Computed values

r²SCAN+rVV10 run on NaBeF3 (R-3c) finished: atomic volume = 12 Å3/atom
Boltzmann equation in PET-OMAD, on a structure that the potential relaxed and DFT didn't run on CsTaWN4 (P63), temperature: 300 finished: wave-like tunneling fraction of κ_L at 300 K from the Boltzmann transport equation with a machine learning potential = 28 %, Γ_4ph/Γ_total of heat-carrying modes (300 K, BTE, ML potential) = 28 %, phonon mean-free-path at a normalised accumulated thermal conductivity of 0.5 at 300 K (Peierls–Boltzmann equation, ML interatomic potential) = 3.1 nm
GW (G₀W₀@r²SCAN) run on layered RhLiO₂ (R-3m, No. 166) finished: calculated energy band gap = 3.1 eV
HSE06 run on BiSbI₂ (C2/m, No. 12) finished: calculated energy band gap = 1.3 eV
r2SCAN run on K4Al3Si3O12Cl (P-43n) finished: calculated minimum direct energy gap = 5.19 eV
r²SCAN+rVV10 run on Hg₅Mg₄Ba (P4/mmm, No. 123) finished: net magnetic moment μ = 0.0 Bohr magnetons per atom
a calculation of effective masses (r²SCAN on HSE06's structure, without spin-orbit coupling) run on ordered In₀.₅Al₀.₅S (I-42d, No. 122) finished: lowest hole effective mass in any crystal direction = 0.47 m0, highest hole effective mass in any crystal direction = 0.84 m0, energy separation between the highest and second-highest valence bands at the VBM k-point = 0.68 eV, smallest vertical gap to the next band up among states near the conduction band edge = 0.74 eV, minimum vertical separation between the two highest valence bands near the VBM (r2SCAN) = 0.25 eV
r²SCAN+rVV10 run on SrNa₄P₂ (R-3m, No. 166) finished: calculated Kane parameter E_p for the transition across the lowest direct bandgap = 3.36 eV
r2SCAN run on Cr₂Lu₂C₃ (C2/m, No. 12) finished: net magnetic moment μ = 0.0 Bohr magnetons per atom
r²SCAN+rVV10 run on CaTe (P6₃/mmc, No. 194), spin-paired calculation finished: atomic volume = 39 Å3/atom; vs measured: CaTe (Fm-3m): volume = 31.93 Å³/atom (diffraction)
r2SCAN run on Au₅Mg₄LiGe₅ (P6₃mc, No. 186) finished: ρ_calc = 8.29 g/cm³, energy relative to competing phases = 67 meV/atom, energy of cohesion = 3.33 eV per atom, total DOS at the Fermi energy = 0.40 per eV per atom
r2SCAN run on InS₂H (P2₁/m, No. 11) finished: calculated minimum direct energy gap = 2.35 eV
r²SCAN+rVV10 run on Pb3O2(CO3) (Cmc21) finished: heat of formation = -1.4 eV per atom; vs measured: Pb3O2(CO3) (Pnma): formation enthalpy = -273 kcal/mol (298 K)
r2SCAN run on AuRbP (Cmce, No. 64) (remark: without LO-TO splitting) finished: maximum zone-center phonon frequency (no LO-TO splitting) = 415 cm-1
optB86b-vdW run on BeHCO (P-3m1, No. 164) finished: ρ_calc = 1.99 g/cm³, energy relative to competing phases = 126 meV/atom
r2SCAN run on MnP-type PtGe finished: photon-energy span of the hyperbolic band = 0.00 eV, metric chroma (C*) = 4, lightness L* = 76, color coordinate a* = -1, b* = -4, minimum ħω_p over polarizations = 4.27 eV
r2SCAN run on B6O (R-3m) finished: ε_∞ = 5.59, minimum optical vibrational frequency = 383 cm-1, maximum zone-center phonon frequency with LO-TO splitting = 1152 cm-1, wavenumber span over which the real part of the dielectric function ε_1 is negative, within 770 to 1250 cm⁻¹ = 1 cm-1
HSE06 run on ScLiTe₂ (P3m1, No. 156) finished: calculated energy band gap = 1.5 eV
PBEsol run on Pt₂Mg₂B (P4/mbm, No. 127), wavelength: 633, thickness: 10 finished: minimum ħω_p over polarizations = 4.49 eV, 633 nm reflectivity = 47 %, −Re(ε)/Im(ε) at a wavelength of 633 nm = 0.00, lightness L* = 73, color coordinate a* = 2, b* = -5
HSE06 run on SrBa₂O₃ (Immm, No. 71) finished: calculated energy band gap = 3.5 eV
r²SCAN, of the electrons alone, at long wavelengths run on PdP₄S₅ (P2₁/m, No. 11) finished: Δn = 0.324, n = 2.503
r2SCAN run on GaZr2AsTe2 (P-4m2) finished: atomic volume = 24 Å3/atom
HSE06 run on AlHg₂PSe₂ (Cc, No. 9) finished: heat of formation = -0.5 eV per atom
DD-r²SCANH with spin-orbit coupling run on elpasolite Cs2NaLaF6 (Fm-3m) finished: DD-r²SCANH E_g(min. direct) − E_g(fundamental) = 0.23 eV